Computed values

| Compound | Symmetry | System | Functional | Average volume per atom [Å3/atom] | experiment |
|---|---|---|---|---|---|
| orthorhombic RhRu3Y2B4C2 | No. 21 | - | MACE-MPA-0 (machine-learned potential) | 12 | - |
| Zr3SnN | Cmcm | - | HSE06 | 18 | - |
| FeNO4 | C2 | - | PBEsol | 12 | - |
| monoclinic SnMo2ZrSe8 | No. 10 | pressurized to 4 GPa | r2SCAN+rVV10 | 21 | - |
| Co6Nb7 mu phase | - | uniaxially strained by +1% along [11-20] | PBEsol | 14 | - |
| tetragonal WGe2 | No. 139 | - | optB88-vdW | 16 | - |
| tetragonal InGeTe2 | No. 123 | - | r²SCAN | 28 | - |
| monoclinic RuLa2LiO6 | No. 14 | - | PBEsol | 12 | volume 12.20 Å³/atom (diffraction) |
| half-Heusler IrNbGe | No. 216 | - | LDA | 17 | IrNbGe (Pnma): volume 15.52 Å³/atom (diffraction) |
| tetragonal CdPb4S4Te | No. 87 | uniaxially strained by +0.5% along [100] | r²SCAN | 27 | - |
| monoclinic Ga2InSc2N5 | No. 12 | - | PET-OMAD-S (machine-learned potential) | 11 | - |
| Sr3CaO | Pm-3m | - | PBEsol | 32 | - |
| tetragonal RaLi2SiSe4 | No. 121 | - | r²SCAN | 26 | - |
| tetragonal BiTi2Sc2Sb | No. 107 | - | r²SCAN | 22 | - |
| orthorhombic Sn2C5Si | No. 25 | - | r²SCAN | 13 | - |
| hexagonal ZnTe | No. 186 | biaxially strained by -1% in the (0001) plane | bond-order (force field) | 27 | unstrained ZnTe (F-43m): volume 28.08 Å³/atom (diffraction) |